DFT results

AsAu<sub>2</sub>Pd<sub>8</sub> (P4/mmm, No. 123); r2SCAN; mean Pd Bader volume: 15.6 Å3; mean Au Bader volume: 17.5 Å3; mean As Bader volume: 13.6 Å3
F<sub>5</sub>KPd (C2/c, No. 15); r2SCAN; principal EFG component V<sub>zz</sub> at the K site: -1.15 ×10²¹ V/m²; quadrupole asymmetry parameter for potassium: 0.53; unsigned quadrupole coupling constant (QCC) of K: 1.68 MHz; position of the highest-frequency peak in the potassium NQR spectrum: 0.878 MHz
cesium hexafluorobromate (CsBrF<sub>6</sub>) (R-3, No. 148); r2SCAN; atomic volume: 18.0 Å^3/atom; vs experimental value: volume = 17.48 Å³/atom (diffraction)
cubic Laves phase Co<sub>2</sub>Zr; r2SCAN; 400–700 nm absorption cross section per volume of a sphere in water in the small-particle limit: 10 μm²/μm³; 700–1350 nm absorption cross section per volume of a sphere in water in the small-particle limit: 3.4 μm²/μm³
EuTiO3 (Pm-3m); r2SCAN; N(E<sub>F</sub>): 0.26 per eV per atom
RbS<sub>4</sub>TlY<sub>2</sub> (P-6m2, No. 187); r²SCAN+SOC; SOC-induced valence-band spin splitting: 0.00 meV; spin-splitting energy ΔE (CB): 600 meV
Rb5VO4F2 (Amm2); r2SCAN; shortest V–O distance: 1.72 Å; shortest Rb–F distance: 2.74 Å; shortest Rb–O distance: 2.75 Å
S<sub>2</sub>SnZr (P6<sub>3</sub>/mmc, No. 194); r2SCAN; shortest Zr–S distance: 2.58 Å; shortest Sn–S distance: 2.80 Å
Nb3O2Cl5 (Pnnm); r²SCAN shifted to the HSE06 gap; calculated excess of the optical onset over the energy gap: 0.04 eV; absorption threshold for vertical transitions at α = 10 μm⁻¹: 2.25 eV; α<sub>dir</sub>(589 nm): 7.2 per μm; ideal solar cell efficiency η (thickness L = 0.5 μm, direct absorption): 25.1 %
CaSn<sub>8</sub>Sr<sub>2</sub> (C2/m, No. 12); r2SCAN; imaginary part of the dielectric constant due to interband transitions at 3 eV: 15; imaginary part of the dielectric constant due to interband transitions at 5 eV: 5.1
Au<sub>2</sub>Co<sub>3</sub>Ga<sub>8</sub> (Cmmm, No. 65); r2SCAN; average partial charge on cobalt by Bader partitioning: -0.44 e; average partial charge on gold by Bader partitioning: -0.97 e; average partial charge on gallium by Bader partitioning: 0.41 e
HfInNiPt (F-43m, No. 216); r2SCAN; real part ε<sub>1</sub> of the complex permittivity for 633 nm light: 2.3; imaginary part of the dielectric function at 633 nm: 14
CuGa5Te8 (P-42m); r²SCAN+rVV10; E_above_hull: 7 meV atom⁻¹; cohesive energy E<sub>c</sub>: 3.17 eV per atom; mass density: 5.72 g/cc; formation enthalpy with spin-orbit coupling: -0.355 eV per atom
CsEr<sub>5</sub>S<sub>8</sub> (C2/m, No. 12); r²SCAN+rVV10 shifted to the HSE06 gap; refractive index n (λ → ∞): 2.28; electronic part of the relative permittivity (ε<sub>el</sub>): 5.20; n(589 nm): 2.40; long-wavelength birefringence: 0.091; double refraction for 589 nm light: 0.114; V-number: 14
CuGa<sub>4</sub>Rh<sub>3</sub> (I4/mmm, No. 139); r2SCAN; calculated VBM–CBM gap: 0.00 eV
Co<sub>6</sub>Ge<sub>6</sub>Zr (Immm, No. 71); r2SCAN; E<sub>form</sub>: -0.18 eV per atom